{"formula": "FeC2N2S2", "sg": "C2/m, #12", "case": "+0.75% uniaxial deformation along [100]", "xc": "r2SCAN+rVV10", "remark": "not the ground state", "a-axis length [angstrom]": 10.62, "lattice constant b [angstrom]": 3.679, "unit-cell edge length c [angstrom]": 6.093, "density ρ [g/cc]": 2.473, "mean nearest-neighbour (NN) spacing [angstrom]": 1.423, "minimum distance from S to its nearest neighbors [angstrom]": 1.643, "observed": "FeC2N2S2 (C2/m): a = 10.63, b = 3.742, c = 6.168 Å (10 K, neutron powder diffraction, on the paper's own axes)"}
{"formula": "GaBr2I", "sg": "C2/m, #12", "case": "P = 1 GPa", "xc": "HSE06+D3", "a-axis length [angstrom]": 12.37, "lattice constant b [angstrom]": 7.516, "unit-cell edge length c [angstrom]": 7.424, "density ρ [g/cc]": 4.167, "mean nearest-neighbour (NN) spacing [angstrom]": 2.366, "minimum distance from Br to its nearest neighbors [angstrom]": 2.268}
{"formula": "TaRu3", "sg": "Pm-3m, #221", "xc": "r²SCAN", "a-axis length [angstrom]": 3.872, "density ρ [g/cc]": 13.85, "mean nearest-neighbour (NN) spacing [angstrom]": 2.738, "average distance between Ru and its 12 nearest neighbours [angstrom]": 2.738}
{"formula": "SrCdAl4", "sg": "Cmmm", "xc": "GGA-PBEsol", "a-axis length [angstrom]": 4.682, "lattice constant b [angstrom]": 7.983, "unit-cell edge length c [angstrom]": 7.013, "density ρ [g/cc]": 3.902, "mean nearest-neighbour (NN) spacing [angstrom]": 2.845, "average distance between Cd and its 12 nearest neighbours [angstrom]": 3.054}
{"formula": "Ca3GaO", "sg": "Pm-3m", "xc": "r²SCAN", "a-axis length [angstrom]": 4.769, "density ρ [g/cc]": 3.153, "mean nearest-neighbour (NN) spacing [angstrom]": 2.582, "average distance between Ca and its 2 nearest neighbours [angstrom]": 2.384}
{"formula": "InGa2Al3P6", "sg": "P-4m2, #115", "case": "P = 1.5 GPa", "xc": "r²SCAN", "a-axis length [angstrom]": 3.890, "unit-cell edge length c [angstrom]": 16.53, "density ρ [g/cc]": 3.460, "mean nearest-neighbour (NN) spacing [angstrom]": 2.370, "minimum distance from Ga to its nearest neighbors [angstrom]": 2.364, "longest Ga bond length in the first coordination shell [angstrom]": 2.365}
{"formula": "Cd2Zn4SeS5", "sg": "P1, #1", "xc": "r²SCAN", "a-axis length [angstrom]": 6.826, "lattice constant b [angstrom]": 6.828, "unit-cell edge length c [angstrom]": 6.861, "density ρ [g/cc]": 4.594, "mean nearest-neighbour (NN) spacing [angstrom]": 2.374, "minimum distance from S to its nearest neighbors [angstrom]": 2.321}
{"formula": "Ta3NbMo2", "sg": "P4/mmm", "xc": "r²SCAN", "a-axis length [angstrom]": 3.229, "unit-cell edge length c [angstrom]": 9.839, "density ρ [g/cc]": 13.39, "mean nearest-neighbour (NN) spacing [angstrom]": 2.788}